{"formula": "ZrSnSe₄", "sg": "Imma, orthorhombic", "xc": "PBEsol", "computed Eg [eV]": 0.0}
{"formula": "CaMn₃V₄O₁₂", "sg": "Im3̄, cubic", "xc": "PBE", "computed Eg [eV]": 0.0}
{"formula": "Al₃InN₄", "sg": "I4/mmm, tetragonal", "case": "under uniaxial strain of +2.4% in the [001] direction, other dimensions fixed", "xc": "HSE06@PBE", "computed Eg [eV]": 3.2}
{"formula": "HfWVC₃", "sg": "P3̄m1, trigonal", "xc": "SCAN", "computed Eg [eV]": 0.0}
{"formula": "wurtzite copper(I) iodide", "sg": "P6₃mc, hexagonal", "case": "uniaxially strained by +1% along [0001]", "xc": "PBE", "computed Eg [eV]": 1.1, "experimental value": "unstrained CuI (γ, zincblende, F-43m): band gap 3.12 eV (direct)"}
{"formula": "titanium tetrabromide", "sg": "C2/c, monoclinic", "xc": "r²SCAN+D3(BJ)", "computed Eg [eV]": 1.9}
{"formula": "Cu2ZnZrS4", "sg": "I-42m", "xc": "PBEsol", "computed Eg [eV]": 1.0}
{"formula": "GeSi₂O₆", "sg": "C2, monoclinic", "xc": "HSE06@PBE", "computed Eg [eV]": 6.7}
{"formula": "ScZnTlC₂", "sg": "P4̄m2, tetragonal", "case": "lattice parameters set to ScZnInC₂ values", "xc": "PBE", "computed Eg [eV]": 0.0}
{"formula": "Cd₃S₂Se", "sg": "P3̄m1, trigonal", "xc": "HSE06", "computed Eg [eV]": 0.7}
{"formula": "AuZn2SbO4", "sg": "P2/m", "xc": "RPBE", "computed Eg [eV]": 0.0}
{"formula": "cobalt(II) selenide", "sg": "P6₃/mmc, hexagonal", "xc": "r²SCAN", "computed Eg [eV]": 0.0}
{"formula": "orthorhombic barium titanate", "case": "-0.75% equibiaxial strain in (010)", "xc": "HSE06", "computed Eg [eV]": 3.4, "experimental value": "unstrained BaTiO3 (perovskite, P4mm): band gap 3.3 eV (approximate)"}
{"formula": "monoclinic zirconium molybdate", "sg": "C2/c, monoclinic", "case": "-3% equibiaxial strain in (010)", "xc": "HSE06@PBE", "computed Eg [eV]": 4.7}
{"formula": "HfO2", "sg": "P6422", "case": "at 4 GPa", "xc": "HSE06@PBE", "computed Eg [eV]": 6.0, "experimental value": "HfO2 (monoclinic, P21/c) at ambient pressure: band gap 5.7 eV"}
{"formula": "HfGeSiO₆", "sg": "P2, monoclinic", "xc": "HSE06@PBE", "computed Eg [eV]": 6.1}
{"formula": "Cd2ZnS2Se", "sg": "I-4m2", "case": "+1% biaxial strain in the (001) plane", "xc": "PBE0@PBE", "computed Eg [eV]": 2.7}
{"formula": "lanthanum aluminate", "sg": "P3m1, trigonal", "xc": "HSE06", "computed Eg [eV]": 3.6, "experimental value": "LaAlO3 (perovskite): band gap 5.6 eV (d-state bandgap)"}
{"formula": "NbMoCo₆", "sg": "P6̄m2, hexagonal", "xc": "PBEsol", "computed Eg [eV]": 0.0}
{"formula": "TiPtS₂Se₂", "sg": "P2/m, monoclinic", "xc": "PBE+D3(BJ)", "computed Eg [eV]": 0.0}
{"formula": "lithium tantalate", "sg": "R3̄c, rhombohedral", "xc": "GLLB-SC", "computed Eg [eV]": 5.9, "experimental value": "LiTaO3 (near-stoichiometric ferroelectric LiTaO3, R3c): optical gap 4.7 eV (UV-visible-NIR absorption)"}
{"formula": "In₃AlGa₂Sb₆", "sg": "P31m, trigonal", "xc": "PBE+D4", "computed Eg [eV]": 0.0}
{"formula": "GeSi₇", "sg": "R3m, rhombohedral", "case": "lattice parameters set to PbSi₇ values", "xc": "PBEsol", "computed Eg [eV]": 0.5}
{"formula": "PbZnNCl", "sg": "P3m1, trigonal", "xc": "r²SCAN+D3(BJ)", "computed Eg [eV]": 1.7}